Computed values

Crystal & Symmetry & System & Theory & Computed smallest direct gap [eV] & measured \\
\hline
GaB3N2P2 & Pmm2 & on the lattice of GaB3N2As2 & rVV10 & 1.161 & - \\
alpha-KBH4 & F-43m & +2% uniaxial strain along [110], other dimensions held & r2SCAN & 6.791 & - \\
ordered W0.5Mo0.5S2 & - & 2D slab, +2% uniaxial strain in its plane, at right angles to a shortest lattice vector & LDA & 1.730 & - \\
wurtzite SiC & - & - & PBE0@PBE & 5.731 & SiC (3C, F-43m): smallest direct gap = 6.0 eV (298 K) \\
ordered AlAs0.25Sb0.75 & I-42m & +2.4% biaxial strain in the (001) plane & PBEsol & 0.731 & - \\
cubic SrTiO3 & Pm-3m & - & AM05 & 2.119 & smallest direct gap = 3.75 eV (perovskite, ellipsometry) \\
ordered Cd0.25Zn0.75O & Amm2 & - & PBE & 0.221 & Cd0.25Zn0.75O (alloy, P63mc): band gap = 2.46 eV (film, near-band-edge luminescence) \\
KBiHf2O6 & C2/m & - & PBE & 3.255 & - \\
ordered CdS0.5Se0.5 & R3m & - & HSE06@PBE & 1.394 & - \\
HfZrTiO6 & P3m1 & - & PBE & 2.075 & - \\
ZnGa6SiN8 & P-42m & +3.6% shear strain between [110] and [001] & HSE06@PBE & 3.053 & - \\
InGa3P2As2 & Pmm2 & +0.5% biaxial strain in the (001) plane & PBEsol & 0.559 & - \\